Computed values

alpha-GeS
functional: rev-vdW-DF2
volume: 20.8 Å³/atom
experimental value: volume = 20.48 Å³/atom (diffraction)

Zr2Sn2SSe7 in Cm, sheet, 1 layer
functional: PBE+D3(BJ)
mean distance to the nearest neighbour: 2.652 Å
height between the outermost atoms: 3.280 Å
lattice constant a: 7.460 Å
lattice constant b: 13.31 Å

orthorhombic ordered InSe<sub>0.5</sub>S<sub>0.5</sub>(100) in Pmn2<sub>1</sub>, film thickness 8.2 Å
functional: DFT-LDA
ionization energy: 5.78 eV

GeBi<sub>2</sub>Te<sub>4</sub>, 2D slab
functional: r2SCAN meta-GGA
remark: doubtful
ionization energy: 4.71 eV

monoclinic Si<sub>4</sub>N<sub>4</sub>SO in Cm
functional: HSE06@PBE
calculated widest gap near the Fermi level: 6.013 eV
calculated gap between filled and empty levels: 6.013 eV

hexagonal BaSi<sub>2</sub>(11-20) in P6/mmm, film thickness 6.2 Å
functional: PBE+D3
work function: 3.32 eV

tetragonal Mg<sub>2</sub>Sc in I4<sub>1</sub>/amd
functional: DFT (PBE)
density of states within about 0.4 eV of the Fermi level: 0.864 states/eV per atom

CuInAl in F-43m, (110) surface, 4.3 Å film
functional: DFT (PBE)
surface energy: 0.80 J/m2